Calculated properties

Compound & Symmetry & Functional & Volume [Å³/atom] & observed \\
\hline
monoclinic HfTi$_2$N & C2/m & r2SCAN & 15.1 & - \\
AlTi2O5 & Cmc21 & r2SCANh & 10.8 & - \\
chalcopyrite AgInSe$_2$ & - & r2SCAN & 28.1 & volume 27.00 Å³/atom (diffraction) \\
alpha-HgS & - & r2SCAN+rVV10 & 23.8 & volume 23.55 Å³/atom (diffraction) \\
Hf3Ge2 & P4/mbm & r2SCAN & 18.7 & - \\
cubic Rh$_7$Sn & Fm$\bar{3}$m & r2SCAN & 14.4 & - \\
orthorhombic CuGaSeS & Pmm2 & r2SCAN & 20.1 & - \\
orthorhombic SmIrSb & Pnma & r2SCAN+rVV10 & 21.7 & - \\
Mn2Co3Si & P63/mmc & r2SCAN & 12.2 & - \\
orthorhombic Pt$_2$S$_3$ & Cmmm & r2SCAN+D4 & 18.3 & - \\
rhombohedral Mg$_3$Si$_9$B$_{36}$C & R3m & r2SCAN & 10.2 & - \\
cubic Sc$_2$IrZn & Fm$\bar{3}$m & r2SCAN & 17.3 & - \\
rhombohedral Ba$_3$Lu$_4$O$_9$ & R3 & r2SCAN0 & 16.1 & volume 16.24 Å³/atom (diffraction) \\
YMgZn4 & P6/mmm & r2SCAN & 18.2 & - \\
orthorhombic Cu$_3$NbTe$_2$S$_2$ & Cmm2 & r2SCAN+rVV10 & 22.9 & - \\
orthorhombic TlCuHfSe$_3$ & Cmcm & HSE06 & 24.2 & - \\